Calculated properties

YInN2 (P4/mmm) by MACE-MPA-0 (machine-learned potential) -> shear modulus (Hill average) 91.49 GPa, Young's modulus (Hill average) 227.7 GPa, elastic constant C11 304.4 GPa, elastic constant C12 67.95 GPa, elastic constant C13 88.41 GPa, elastic constant C33 240.2 GPa
Sn4HgS5 (I4/mmm, #139) by r2SCAN meta-GGA -> calculated band gap 0.00 eV
trigonal selenium (P3221, #154), biaxial ε_∥ = -3.6%, (0001) plane by DFT-LDA -> energy relative to the unstrained cell 11.52 meV/atom, mean in-plane stress, positive in tension -2.091 GPa
Nb2Te3Se (P3m1, #156) by PBE+D3(BJ) -> formation energy -0.55 eV per atom
Ni3PdCo3Fe (P-4m2, #115) by DFT (PBEsol) -> formation energy 0.02 eV per atom
rocksalt indium nitride by PET-MAD-S 1.6 (machine-learned potential) -> bulk modulus 187 GPa [measured: bulk modulus = 170 GPa (rocksalt)]
TaNb2N3 (Immm) by DFT (PBEsol) -> density of states within about 0.2 eV of the Fermi level 0.464 states/eV per atom
NaAgCl2 (P4/mmm), +2.4% biaxial strain in the (110) plane by PBE0@PBE -> calculated band gap 3.52 eV
Cd3F2Br4 (I4/mmm, #139) by PET-MAD-S 1.6 (machine-learned potential) -> formation energy -1.44 eV per atom
PtSi4 (P4/nbm, #125), uniaxial [100] strain of -1.5% by DFT (PBE) (remark: doubtful: the k-mesh, or the interpolation on it, may be too coarse) -> density of states within about 0.2 eV of the Fermi level 0.289 states/eV per atom
TaSb2BiO10 (Amm2, #38) by PET-OMat-S (machine-learned potential) (remark: without LO-TO splitting) -> highest zone-center phonon frequency 898 cm⁻¹
SnHfS4 (P3m1, #156), sheared by +1.5% between the [1-100] and [11-20] axes by r²SCAN+D3(BJ) -> calculated smallest direct gap 2.102 eV
Sn6SiC5 (Cm, #8), external pressure of 2 GPa by DFT (PBEsol) -> calculated band gap 0.00 eV
HfAl2PbO6 (P4/mmm, #123), external pressure of 2 GPa by DFT (PBE) -> mean electron effective mass 0.51 electron masses
zirconium titanate (Pmn21, #31), biaxial ε_∥ = +1%, (001) plane by PET-MAD-S 1.6 (machine-learned potential) -> energy relative to the unstrained cell 1.095 meV/atom, mean in-plane stress, positive in tension 0.935 GPa
HfZrPb2O6 (R3m, #160), uniaxial [0001] strain of -0.8% by GLLB-SC -> hole mass (harmonic mean over directions) 0.922 m_e
TiCo (Pm-3m, #221) by PET-OMat-S (machine-learned potential) -> shear modulus (Hill average) 62.05 GPa, Young's modulus (Hill average) 163.1 GPa, elastic constant C11 221.3 GPa, elastic constant C12 108.4 GPa, elastic constant C44 66.10 GPa, Poisson's ratio (Hill average) 0.314 [measured: shear modulus = 54 GPa, Young's modulus = 143 GPa, C11 = 203 GPa (rectangular parallelepiped resonance), C12 = 129 GPa (rectangular parallelepiped resonance), C44 = 68 GPa (rectangular parallelepiped resonance)]
Ga2AlN3 (P63mc) by r2SCAN meta-GGA -> formation energy -0.97 eV per atom
Cd2Sn2SSe3 (Pm, #6) by rev-vdW-DF2 -> mean distance from the Cd site to its 3 nearest neighbours 2.838 Å
SnGeBi4Se8, ultrathin sheet, under an in-plane biaxial strain of +2.4% by SCAN (remark: doubtful: the k-mesh, or the interpolation on it, may be too coarse) -> work function 5.87 eV
Cd5BeS3Se3 (P3m1) by DFT (PBEsol) (remark: without LO-TO splitting) -> highest zone-center phonon frequency 589 cm⁻¹
IrCu (Pm-3m) by RPBE (remark: doubtful) -> density of states within about 0.2 eV of the Fermi level 1.434 states/eV per atom, largest spin moment on one atom 0.549 μB
ScBN2 (P-6m2, #187) by rev-vdW-DF2 -> density of states within about 0.2 eV of the Fermi level 0.428 states/eV per atom, mean Fermi velocity 1.840 10⁵ m/s
diamond cubic Si (Fd-3m) by HSE06@PBE -> calculated smallest direct gap 3.288 eV [measured: smallest direct gap = 3.4 eV (300 K)]